Simulation summary

When Al3Zn3Ag2 [R32] is calculated with HSE06 (remark: without LO-TO splitting), the maximum zone-center phonon frequency (no LO-TO splitting) is 354 1/cm.
When Al6Cu2CoIr [P-3m1] (P-3m1 ordering, 0% unlike pairs) is calculated with PBEsol, the formation energy per atom is -0.49 eV per atom.
We ran PET-OMat-S (machine-learned potential) on RhNi3Al4 [P4/mmm] and found that its polycrystalline shear modulus in the Voigt-Reuss-Hill approximation is 61.86 GPa, its VRH-averaged elastic modulus E is 164.9 GPa, its elastic modulus C11 is 192.2 GPa, its elastic modulus C12 is 159.3 GPa, its elastic modulus C13 is 139.9 GPa and its elastic modulus C33 is 217.4 GPa.
When POCl3 [Pmn21] (at 4.5 GPa) is calculated with HSE06+D3, the strong optical absorption onset E_onset at 10 μm⁻¹ is 7.041 eV, the R at 589 nm is 7.298 %, the refractive index at a wavelength of 589 nm is 1.740, the Im(ñ) at 589 nm is 0.000, the refractive index at a wavelength of 193 nm is 2.105 and the Im(ñ) at 193 nm is 0.024.
We ran MGGAC on Nb2SrBa3O9 [P-3m1] (+6.75% [0001]/[11-20] shear strain) (remark: doubtful) and found that its hole conductivity effective mass (directional harmonic mean) is 2.124 m_0.
When GaFe3N [Cmcm] ((001) in-plane biaxial strain of +0.5%) is calculated with HSE06 (remark: doubtful), the strain energy is 0.051 meV atom⁻¹ and the ⟨σ_∥⟩ (tension positive) is 0.200 GPa.
When NiLa2P [Pnma] is calculated with SevenNet-0 (machine-learned potential), the incompressibility is 56 GPa.
We ran HSE06 on Sc3LaAs4Se4 [Pm] ((010) in-plane biaxial strain of +0.75%) and found that its cell parameter a is 7.125 angstrom, its cell parameter along the b axis is 3.757 angstrom, its length of lattice vector c is 9.532 angstrom, its ρ is 5.788 g/cm^3, its mean nearest-neighbour distance is 2.718 angstrom and its minimum first-shell coordination distance d_min of Se is 2.763 angstrom.
When Ga5InBN7 [R3m] is calculated with r²SCAN, the CBM effective mass is 0.18 m_0.
We ran PET-OMat-S (machine-learned potential) on tetragonal TiCaO3 (-2.25% uniaxial strain parallel to [001]) and found that its atomic volume is 11.4 Å^3/atom. In experiments on unstrained TiCaO3 (I4/mcm), the volume is 11.76 Å³/atom (298 K, diffraction).
We ran r²SCAN on Pb2Sn4Se3Te3 [P2/m] (P = 2 GPa) and found that its atomic volume is 29.4 Å^3/atom.
When Bi2Te3-type In2Te3 (+2.25% [1-100]/[11-20] shear strain) is calculated with HSE06+D3(BJ), the computed band-gap energy is 0.00 eV. In experiments on unstrained In2Te3 (α, F-43m), the band gap is 1.12 eV (300 K, electrical).
We ran WC on CoSe2 [C2/m] and found that its DOS within ~0.2 eV of E_F is 0.355 states/eV per atom.
When Co2S3 [R-3c] is calculated with AM05, the DOS within ~0.2 eV of E_F is 0.304 states/eV per atom.
We ran HSE06 on BiNbTi [P4/nmm] and found that its lowest zone-center optical phonon frequency (negative if imaginary) is 78.81 1/cm.
When LiGdMg2 [I4/mmm] is calculated with HSE06, the isotropic aggregate V_P is 3.639 km/s, the transverse wave speed c_T in a polycrystalline solid is 1.844 km/s and the Θ_D (elastic) is 210.6 K.
When ZrAg8 [I4/mmm] is calculated with GFN1-xTB (tight binding), the polycrystalline shear modulus in the Voigt-Reuss-Hill approximation is 21.98 GPa, the VRH-averaged elastic modulus E is 61.49 GPa, the elastic modulus C11 is 132.3 GPa, the elastic modulus C12 is 77.17 GPa, the elastic modulus C13 is 92.97 GPa and the elastic modulus C33 is 122.4 GPa.
When Ta3B2 [P4/mbm] is calculated with PBEsol, the atomic volume is 12.4 Å^3/atom.
We ran PET-MAD-S 1.6 (machine-learned potential) on BaSe2Mo2O11 [Cmc21] ((010) in-plane biaxial strain of +2.25%) and found that its strain energy is 5.083 meV atom⁻¹ and its ⟨σ_∥⟩ (tension positive) is 2.341 GPa.
We ran PET-OMat-S (machine-learned potential) on CoFeCl3I [P1] and found that its atomic volume is 32.8 Å^3/atom.
We ran PBEsol on Ga2La [P6/mmm] (+1% uniaxial strain parallel to [1-100]) and found that its atomic volume is 23.2 Å^3/atom. Measurements on unstrained Ga2La (P6/mmm) find a volume of 23.72 Å³/atom (293 K, diffraction).
We ran SevenNet-l3i5 (machine-learned potential) on HgGa2O2Se2 [P1] and found that its atomic volume is 21.1 Å^3/atom.
We ran DSH on HgPb2O2Cl2 [C2/m] ((010) in-plane biaxial strain of -1.2%) and found that its computed band-gap energy is 3.60 eV.
We ran r²SCAN+D3(BJ) on CI3F3Sn [C2/m] and found that its formation energy per atom is -1.13 eV per atom.